Calculated properties

[DFT (LDA)] CoAl₃ [P4/mmm], neutral missing Al atom (VAl) (13-fold site), 32 atoms/cell: density of states within about 0.4 eV of the Fermi level = 0.477 states/eV per atom
[DFT-PBEsol] Fe₃Co₃NiPd₂ [P31m]: energy of formation = 0.09 eV/atom
[DFT-PBEsol] Ba3Ca3Hg4 [Amm2]: energy of formation = -0.45 eV/atom
[r2SCAN+rVV10] NbMo₂WS₃Se₅ [Pm] (remark: doubtful): density of states within about 0.4 eV of the Fermi level = 0.246 states/eV per atom
[PBE+D3(BJ)] 1T-TaS₂, isolated sheet, 5 ML: density of states within about 0.2 eV of the Fermi level = 0.473 states/eV per atom
[HSE06@PBE] SnGeO4 [Cmmm], (010) surface, 13.1 Å film: electron affinity = 6.28 eV
[DFT-PBEsol] Co [Fm3̄m]: volume = 10.4 Å³/atom; vs lab value: volume = 11.17 Å³/atom (diffraction)
[DFT-PBE] defect chalcopyrite ZnAl₂Se₄, neutral missing Zn atom (VZn), 35-atom simulation cell, with respect to the elemental phases: defect formation energy = 3.28 eV
[PBE+D3(BJ)] Nb₃MoS₈ [Cm]: energy of formation = -1.15 eV/atom
[DFT-PBEsol] M'-YTaO₄, neutral missing Ta atom (VTa), 24 atoms/cell (remark: doubtful): net spin moment of the cell = 0.226 μB, largest spin moment on one atom = 0.181 μB
[PW91] In3AlN4 [P3m1], neutral In vacancy (site 1 of 3), 32-atom cell (remark: doubtful: the moment doesn't fit the electron count, so bands are partly filled on this k-mesh): net spin moment of the cell = 2.856 μB, largest spin moment on one atom = 0.451 μB
[DFT-PBE] TiNbCN [R3m], (112̄0)-oriented surface, 6.2 Å thick: surface energy = 2.82 J/m2